Simulation summary

monoclinic Pd₂Cd intermetallic (C2/m) by BEEF-vdW => average volume per atom 17.3 Å3/atom
Heusler SnMnNi₂ (Fm3̄m) by PBEsol => average volume per atom 13.2 Å3/atom; vs observed: volume = 13.85 Å³/atom (diffraction)
rhombohedral Nb₄Mo₂Co₇ intermetallic (R3m), (0001) in-plane biaxial strain of +1.2% by MACE-MPA-0 (machine-learned potential) => average volume per atom 13.7 Å3/atom
rock-salt CaO by PBEsol => average volume per atom 13.6 Å3/atom; vs observed: volume = 13.97 Å³/atom (293 K, diffraction)
trigonal Pd₃In₂ intermetallic (P3̄m1) by AM05 => average volume per atom 18.4 Å3/atom
monoclinic CrIr₂ intermetallic (C2/m) by MACE-MPA-0 (machine-learned potential) => average volume per atom 13.5 Å3/atom
tetragonal WRuCu intermetallic (I4mm) by OFR2 => average volume per atom 13.6 Å3/atom
tetragonal ScMnPt₂ intermetallic (P4/mmm), (001) in-plane biaxial strain of -1.2% by WC => average volume per atom 15.3 Å3/atom
L12 Co₃Ti (Pm3̄m), +0.8% [111] uniaxial strain by CHGNet 0.3.0 (machine-learned potential) => average volume per atom 11.7 Å3/atom; vs observed: unstrained Co3Ti (Pm-3m): volume = 11.80 Å³/atom (diffraction)
Pb3CdTe4 (R-3m), +1.2% biaxial strain in the (0001) plane by HSE06 => average volume per atom 33.2 Å3/atom
trigonal titanium copper boride TiCuB (P3̄m1), (0001) in-plane biaxial strain of -3% by PET-MAD-S 1.6 (machine-learned potential) => average volume per atom 11.1 Å3/atom
rhombohedral Ge₃Si₄C₃ (R3m), pressure: 3 GPa by PET-OMat-S (machine-learned potential) => average volume per atom 14.8 Å3/atom